DFT results

* NaCuV2O6 (C2/c): the RPA on the volume (on PBEsol's orbitals) RPA atomic volume 12.99 Å³/atom
* Cs3Ti4F16 (C2/m): r²SCAN (remark: the magnetic order is undecided) magnetic moment 0.13 μB/atom
* tetragonal Li₂CoNi₃Ge₂ (P4̄m2): r²SCAN maximum on-site magnetic moment 1.27 Bohr magnetons, magnetization 0.00 T, unsigned degree of spin polarisation at EF 0.0 %, energy of the lowest non-ferromagnetic order relative to the ferromagnetic state -24.8 meV per magnetic atom
* monoclinic CrXeF₆ (P2₁/c): r²SCAN+U+rVV10 maximum on-site magnetic moment 1.56 Bohr magnetons, magnetization 0.00 T, energy of the lowest non-ferromagnetic order relative to the ferromagnetic state -2 meV per magnetic atom
* NaCl-type zirconium monosulfide: r²SCAN magnetic moment 0.00 μB/atom
* orthorhombic Sc₂B₃C₅ (Amm2): GGA-PBE cell volume per atom 9.1 Å³/atom
* MnWCl7 (P42/mmc): r²SCAN+U cell volume per atom 29.5 Å³/atom
* hexagonal LaAuIn (P6̄m2): r²SCAN E_form -0.83 eV/atom
* monoclinic TlCu(CN)₂ (P2₁/c): HSE E_form 0.29 eV/atom
* tetragonal Cu₂ZnO₄ (I4₁/amd): r²SCAN theoretical energy gap 0.66 eV
* orthorhombic Er₃Ni₂Al₂Si₂ (Amm2): r²SCAN cell volume per atom 18.8 Å³/atom
* L12 NbCo3 (Pm-3m): r²SCAN rigidity modulus 81 GPa, elastic modulus (E) 219 GPa
* Co3Fe6Ge3O16 (Cm): r²SCAN+U mass per unit volume 5.50 g/cm³
* orthorhombic Rb₂AuSb (Cmcm): r²SCAN magnetic moment 0.00 μB/atom
* GdPdBi (F-43m): r²SCAN magnetic moment 0.00 μB/atom
* tetragonal EuFe₂Si₂ (I4/mmm): r²SCAN bulk elastic modulus 97 GPa
* Sr8(O2)9 (P-1): r²SCAN magnetic moment 0.00 μB/atom
* Heusler Ru₂TiAl (Fm3̄m): r²SCAN magnetic moment 0.00 μB/atom
* TlAlSe2 (I4/mcm): HSE theoretical energy gap 0.98 eV
* rhombohedral La₂Ni₂I (R3̄m): r²SCAN mass per unit volume 6.62 g/cm³, signed distance to the hull of all other phases (positive above) 6 meV/atom, cohesive energy Ec 4.46 eV/atom, DOS at EF 0.83 per eV per atom
* CsBiNb2O7 (Amm2): r²SCAN cell volume per atom 16.0 Å³/atom
* hexagonal ordered Na₀.₅Li₀.₅BaH₃ (P6̄m2): r²SCAN E_form -0.54 eV/atom
* monoclinic Sr₂NiPtO₆ (C2/m): r²SCAN maximum on-site magnetic moment 1.74 Bohr magnetons, magnetization 0.39 T, unsigned degree of spin polarisation at EF 99 %, energy of the lowest non-ferromagnetic order relative to the ferromagnetic state 5 meV per magnetic atom
* tetragonal LiGe (I4₁/amd): r²SCAN cell volume per atom 15.7 Å³/atom; vs expt.: LiGe (I41/a): volume 17.23 Å³/atom (293 K, diffraction)